Simulation summary

monoclinic K3EuBi2S6 (C2/m) by DFT (r2SCAN) => computed band-gap energy 0.00 eV
monoclinic SrZnInGa2 (C2) by r²SCAN+rVV10+SOC => computed band-gap energy 0.00 eV
rhombohedral BeCd2ZnTe4 (R3m) by hybrid DFT (HSE06) => computed band-gap energy 1.92 eV
orthorhombic TiPdCu2 (Pmmn), using the TiPdAu2 cell parameters by DFT (PBEsol) => computed band-gap energy 0.00 eV
B3 beryllium monosulfide, under biaxial strain of -1.5% in the (110) plane by DSH => computed band-gap energy 4.43 eV; vs measured: unstrained BeS (F-43m): band gap 5.5 eV
orthorhombic Pd3RhCo6 (Amm2) by DFT (r2SCAN) => computed band-gap energy 0.00 eV
tetragonal CaMgTe2 (P-4m2) by DFT (r2SCAN) => computed band-gap energy 2.89 eV
trigonal VReP2 (P-3m1) by PBEsol+DMFT => computed band-gap energy 0.00 eV
orthorhombic MoWNb2S4Se4 (Pmm2) by HSE06+D3(BJ) => computed band-gap energy 0.00 eV
In7PAs4Sb2 (R3m) by hybrid DFT (HSE06) => computed band-gap energy 0.00 eV
A15 V3Ir, +3% strain along [001], no Poisson relaxation by hybrid DFT (HSE06) => computed band-gap energy 0.00 eV; vs measured: unstrained V3Ir (A15, Pm-3n): band gap 0 eV (a metal, no gap)
tetragonal LaTaSbO (P4/nmm) by DFT (LDA) => computed band-gap energy 0.00 eV
monoclinic Ti10CdIn (C2/m) by hybrid DFT (HSE06) => computed band-gap energy 0.00 eV
γ-gallium monoselenide by ωB97X => computed band-gap energy 5.97 eV; vs measured: band gap 2.0 eV
orthorhombic Al3Ga2P3Se3 (Pmm2) by DFT (LDA) => computed band-gap energy 0.95 eV
tetragonal AgAlSiSe4 (I-4), under uniaxial strain of +1% in the [001] direction by hybrid DFT (HSE06) => computed band-gap energy 2.88 eV
orthorhombic ditantalum pentoxide (Cmmm), +1.8% shear, axes [100] and [010] by DFT (PBEsol) => computed band-gap energy 2.18 eV; vs measured: unstrained Ta2O5 (phase not stated): band gap 4.0 eV (approximate)
trigonal LaScNi2Sn2 (P-3m1) by HISS+SOC => computed band-gap energy 0.00 eV
TlGaSSe (C2/m), +1.5% uniaxial strain along [100] by hybrid DFT (HSE06) => computed band-gap energy 1.00 eV
alpha-stannous sulfide, under biaxial strain of +1% in the (100) plane by SCAN (remark: doubtful: the result may owe much to the strain of another method's geometry) => computed band-gap energy 1.28 eV; vs measured: unstrained SnS (orthorhombic, Pnma): band gap 1.1 eV (approximate)
rhombohedral YNaSTe (R3m) by optB86b-vdW => computed band-gap energy 1.12 eV
Rb3PSe4 (I-43m) by r²SCAN+SOC => computed band-gap energy 2.30 eV
cubic Au3Cu (Pm-3m), under uniaxial strain of -4.5% in the [111] direction by hybrid DFT (HSE06) => computed band-gap energy 0.00 eV; vs measured: unstrained Au3Cu (ordered L1_2, Pm-3m): band gap 0 eV (metallic, no gap)
CoSi2Al6 (P-62m) by BEEF-vdW => computed band-gap energy 0.00 eV
GdScO3 (Pnma), -2% uniaxial strain along [001] by DFT (r2SCAN) => computed band-gap energy 4.46 eV
tetragonal Al4NP3 (P-4m2), using the Ga4NP3 cell parameters by evGW@r²SCAN => computed band-gap energy 2.24 eV
trigonal In2GaAs2Sb (P3m1), under uniaxial strain of +1.6% in the [0001] direction by DFT (r2SCAN) => computed band-gap energy 0.00 eV
orthorhombic titanium trialuminide (Pmmm) by SCAN => computed band-gap energy 0.00 eV; vs measured: TiAl3 (phase not stated): band gap 0 eV (metallic, no gap)
trigonal RaCd2Sb2 (P-3m1), under 6 GPa by r²SCAN-L => computed band-gap energy 0.41 eV
rhombohedral B2AsSb (R3m) by HSE12s => computed band-gap energy 1.19 eV
trigonal zinc monosulfide (P3m1), under biaxial strain of +1.6% in the (0001) plane by r²SCAN-L => computed band-gap energy 2.32 eV; vs measured: unstrained ZnS (zincblende, F-43m): band gap 3.7 eV (300 K)
orthorhombic TaNbBi2 (Pmm2), under biaxial strain of +1% in the (010) plane by DFT (PBEsol) => computed band-gap energy 0.00 eV